First-principles data

| Crystal | Space group | Case | Theory | Remark | Result | experiment |
|---|---|---|---|---|---|---|
| WB4 | Immm | - | r2SCAN+rVV10 | - | density of states within about 0.4 eV of the Fermi energy 0.087 states/eV per atom | - |
| Mn2Fe2N | Cmmm | - | PET-OMat-S (machine-learned potential) | - | cell volume per atom 10.3 Å3/atom | - |
| CaHfAg<sub>2</sub>Sn<sub>4</sub> | P4/mmm | -1.5% uniaxial strain along [110] | DFT-PBEsol | - | unit cell dimension a 4.507 Å; lattice constant c 8.583 Å; crystallographic density D<sub>x</sub> 8.660 g/cm^3; average nearest-neighbor distance ⟨d<sub>NN</sub>⟩ 3.072 Å; minimum first-shell coordination distance d<sub>min</sub> of Ag 3.043 Å; largest Ag–ligand distance in the first coordination shell 3.216 Å | - |
| Pb<sub>3</sub>ZrPtO<sub>7</sub> | I4mm | - | DFT-PBEsol | - | ΔE<sub>f</sub> -1.52 eV atom⁻¹ | - |
| ZrS2 | - | sheet | DFT (LDA) | - | average nearest-neighbor distance ⟨d<sub>NN</sub>⟩ 2.535 Å; separation of the outermost nuclei along the surface normal 2.888 Å; unit cell dimension a 3.609 Å; mean distance between the zirconium site and the 6 closest atoms 2.535 Å | - |
| BaVS<sub>3</sub> | P6<sub>3</sub>/mmc | - | DFT-PBEsol | - | unit cell dimension a 6.607 Å; lattice constant c 5.595 Å; crystallographic density D<sub>x</sub> 4.467 g/cm^3; average nearest-neighbor distance ⟨d<sub>NN</sub>⟩ 2.547 Å; minimum first-shell coordination distance d<sub>min</sub> of S 2.358 Å; largest S–ligand distance in the first coordination shell 2.358 Å | a = 6.719, c = 5.619 Å (diffraction), density 4.28 g/cm³ (hexagonal, X-ray diffraction) |
| HfZr<sub>3</sub>O<sub>8</sub> | Amm2 | - | MACE-MPA-0 (machine-learned potential) | - | cell volume per atom 11.7 Å3/atom | - |
| CdHgZnTe<sub>3</sub> | Imm2 | +1.5% biaxial strain in the (001) plane | CHGNet 0.3.0 (machine-learned potential) | - | E(ε) − E(0) 0.411 meV/atom; mean in-plane stress (negative in compression) 0.137 GPa | - |
| CuInC2O6 | R-3 | - | SevenNet-l3i5 (machine-learned potential) | without LO-TO splitting | ω<sub>max</sub>(Γ) 1307 cm^-1 | - |
| WNI | - | sheet | DFT-PBEsol | - | density of states within about 0.2 eV of the Fermi energy 0.527 states/eV per atom | - |
| PtSi<sub>3</sub>P<sub>2</sub> | P1 | - | DFT-PBE | - | cell volume per atom 17.4 Å3/atom | - |
| Ti<sub>2</sub>Re<sub>2</sub>SSe<sub>7</sub> | P3m1 | - | r2SCAN+D3(BJ) | - | crystallographic density D<sub>x</sub> 6.944 g/cm^3; average nearest-neighbor distance ⟨d<sub>NN</sub>⟩ 2.512 Å; unit cell dimension a 3.422 Å; lattice constant c 24.83 Å; mean distance between the titanium site and the 6 closest atoms 2.528 Å | - |
| Ge<sub>3</sub>Si | Cm | +3% biaxial strain in the (001) plane, other dimensions held | PET-MAD-S 1.6 (machine-learned potential) | - | E(ε) − E(0) 19.07 meV/atom; mean in-plane stress (negative in compression) 4.314 GPa | - |
| TaCoW<sub>2</sub> | F-43m | - | SevenNet-0 (machine-learned potential) | not the ground state; without LO-TO splitting | ω<sub>max</sub>(Γ) 133 cm^-1 | - |
| cubic BaZrO<sub>3</sub> | - | -1.6% uniaxial strain along [110] | DFT-PBEsol | - | crystallographic density D<sub>x</sub> 6.288 g/cm^3; average nearest-neighbor distance ⟨d<sub>NN</sub>⟩ 2.254 Å; minimum first-shell coordination distance d<sub>min</sub> of Zr 2.085 Å; largest Zr–ligand distance in the first coordination shell 2.101 Å; average transverse strain 0.426 % | unstrained BaZrO3 (cubic, Pm-3m): density 6.26 g/cm³ (theoretical density) |
| SrSn2As2 | R-3m | -0.8% biaxial strain in the (0001) plane | revPBE+D3(BJ) | - | E(ε) − E(0) 1.166 meV/atom; mean in-plane stress (negative in compression) -0.876 GPa | - |